{"compound": "zinc-blende lithium bromide", "lab value": "LiBr (Fm-3m): highest zone-centre phonon 171 cm⁻¹ (film, 295 K, far-infrared transmission minimum)", "method": "PBEsol", "remark": "without LO-TO splitting", "highest zone-center phonon [cm-1]": 295}
{"compound": "cubic zinc(II) oxide (ZnO)", "space_group": "F-43m", "system": "at p = 4 GPa", "lab value": "ZnO (P63mc): highest zone-centre phonon 552 cm⁻¹ (the silent B1 mode, at 10 K, by inelastic neutron scattering, on a single crystal)", "method": "PBEsol", "remark": "without LO-TO splitting", "highest zone-center phonon [cm-1]": 407}
{"compound": "Pt5GaP", "space_group": "P4/mmm", "method": "PBEsol", "remark": "without LO-TO splitting", "highest zone-center phonon [cm-1]": 364}
{"compound": "rhombohedral ordered Sc0.5Ga0.5YN2", "space_group": "R-3m", "method": "PBEsol", "remark": "without LO-TO splitting", "highest zone-center phonon [cm-1]": 603}
{"compound": "tetragonal ZrTaAl2", "space_group": "P4/mmm", "method": "r²SCAN", "remark": "without LO-TO splitting", "highest zone-center phonon [cm-1]": 315}
{"compound": "orthorhombic MoAg", "space_group": "Pmma", "method": "PBEsol", "remark": "without LO-TO splitting", "highest zone-center phonon [cm-1]": 207}
{"compound": "tetragonal PdPtGe", "space_group": "I-4m2", "method": "PBEsol", "remark": "without LO-TO splitting", "highest zone-center phonon [cm-1]": 231}
{"compound": "trigonal Al3PN2", "space_group": "P3m1", "method": "PET-OMAD-S (machine-learned potential)", "remark": "without LO-TO splitting", "highest zone-center phonon [cm-1]": 713}
{"compound": "pyrite-type cobalt diselenide", "method": "PET-OMAD-S (machine-learned potential)", "remark": "without LO-TO splitting", "highest zone-center phonon [cm-1]": 256}
{"compound": "NiAs-type SnCu", "method": "PBEsol", "remark": "without LO-TO splitting", "highest zone-center phonon [cm-1]": 234}
{"compound": "hexagonal niobium monocarbide (NbC)", "space_group": "P-6m2", "lab value": "NbC (Fm-3m): zone-centre TO phonon 17 THz (zone-centre optical mode, TO and LO not distinguished)", "method": "SevenNet-l3i5 (machine-learned potential)", "remark": "without LO-TO splitting", "highest zone-center phonon [cm-1]": 459}
{"compound": "HfPdPb", "space_group": "F-43m", "method": "PET-OMAD-S (machine-learned potential)", "remark": "without LO-TO splitting", "highest zone-center phonon [cm-1]": 176}
{"compound": "trigonal ordered ZnS0.5Te0.5", "space_group": "P3m1", "method": "PET-OMAD-S (machine-learned potential)", "remark": "without LO-TO splitting", "highest zone-center phonon [cm-1]": 295}
{"compound": "monoclinic zirconium dioxide", "lab value": "highest zone-centre phonon 753 cm⁻¹ (monoclinic, powder, Raman spectroscopy)", "method": "PBEsol", "remark": "without LO-TO splitting", "highest zone-center phonon [cm-1]": 738}
{"compound": "CdHgS2", "space_group": "P3m1", "system": "at 4 GPa", "method": "PBEsol", "remark": "without LO-TO splitting", "highest zone-center phonon [cm-1]": 317}
{"compound": "anatase (titania)", "lab value": "highest zone-centre phonon 639 cm⁻¹ (anatase, powder, Raman)", "method": "LDA", "remark": "without LO-TO splitting", "highest zone-center phonon [cm-1]": 643}
{"compound": "infinite-layer CaCuO2", "system": "at p = 20 GPa", "lab value": "CaCuO2 (infinite-layer, P4/mmm): highest zone-centre phonon 573 cm⁻¹ (film, 300 K, infrared reflectivity)", "method": "r²SCAN", "remark": "without LO-TO splitting", "highest zone-center phonon [cm-1]": 704}
{"compound": "hexagonal niobium arsenide (NbAs)", "space_group": "P-6m2", "lab value": "NbAs (non-centrosymmetric body-centred tetragonal (NbAs type), I41md): highest zone-centre phonon 268.2 cm⁻¹ (single crystal, 300 K, polarized micro-Raman)", "method": "PET-OMAD-S (machine-learned potential)", "remark": "without LO-TO splitting", "highest zone-center phonon [cm-1]": 275}
{"compound": "trigonal Nb4Al2CN", "space_group": "P-3m1", "method": "PET-MAD-S 1.6 (machine-learned potential)", "remark": "without LO-TO splitting", "highest zone-center phonon [cm-1]": 629}
{"compound": "antifluorite magnesium germanide", "space_group": "Fm-3m", "method": "PET-OMAD-S (machine-learned potential)", "remark": "without LO-TO splitting", "highest zone-center phonon [cm-1]": 249}
{"compound": "α-Zr", "space_group": "P63/mmc", "system": "at 4 GPa", "method": "optB86b-vdW", "remark": "without LO-TO splitting", "highest zone-center phonon [cm-1]": 179}
{"compound": "trigonal CaCd2P2", "space_group": "P-3m1", "system": "-1.2% isotropic strain within the (0001) plane", "method": "PBEsol", "remark": "without LO-TO splitting", "highest zone-center phonon [cm-1]": 262}
{"compound": "tetragonal ordered Hf0.5Zr0.5Ge0.5Si0.5", "space_group": "P4/mmm", "method": "r²SCAN", "remark": "without LO-TO splitting", "highest zone-center phonon [cm-1]": 342}
{"compound": "rock-salt ScS", "space_group": "Fm-3m", "method": "PBEsol", "remark": "without LO-TO splitting", "highest zone-center phonon [cm-1]": 326}
{"compound": "B2 W0.5Mo0.5", "method": "LDA", "remark": "without LO-TO splitting", "highest zone-center phonon [cm-1]": 184}
{"compound": "trigonal NiRuAl", "space_group": "P3m1", "system": "lattice fixed to that of NiCuAl", "method": "PBEsol", "remark": "without LO-TO splitting", "highest zone-center phonon [cm-1]": 409}
{"compound": "antifluorite dipotassium oxide", "space_group": "Fm-3m", "method": "PBEsol", "remark": "without LO-TO splitting", "highest zone-center phonon [cm-1]": 206}
{"compound": "B2 MgY", "space_group": "Pm-3m", "method": "CHGNet 0.3.0 (machine-learned potential)", "remark": "without LO-TO splitting", "highest zone-center phonon [cm-1]": 161}
{"compound": "rock-salt scandium arsenide", "system": "+2.4% (001) biaxial strain, out-of-plane dimension fixed", "method": "r²SCAN", "remark": "without LO-TO splitting", "highest zone-center phonon [cm-1]": 233}
{"compound": "B2 MgLa", "space_group": "Pm-3m", "system": "+2% uniaxial strain along [001]", "method": "PBEsol", "remark": "without LO-TO splitting", "highest zone-center phonon [cm-1]": 203}
{"compound": "hexagonal VMo3N4", "space_group": "P-6m2", "method": "r²SCAN", "remark": "without LO-TO splitting", "highest zone-center phonon [cm-1]": 589}
{"compound": "B2 AuZn", "system": "at p = 5 GPa", "method": "CHGNet 0.3.0 (machine-learned potential)", "remark": "without LO-TO splitting", "highest zone-center phonon [cm-1]": 119}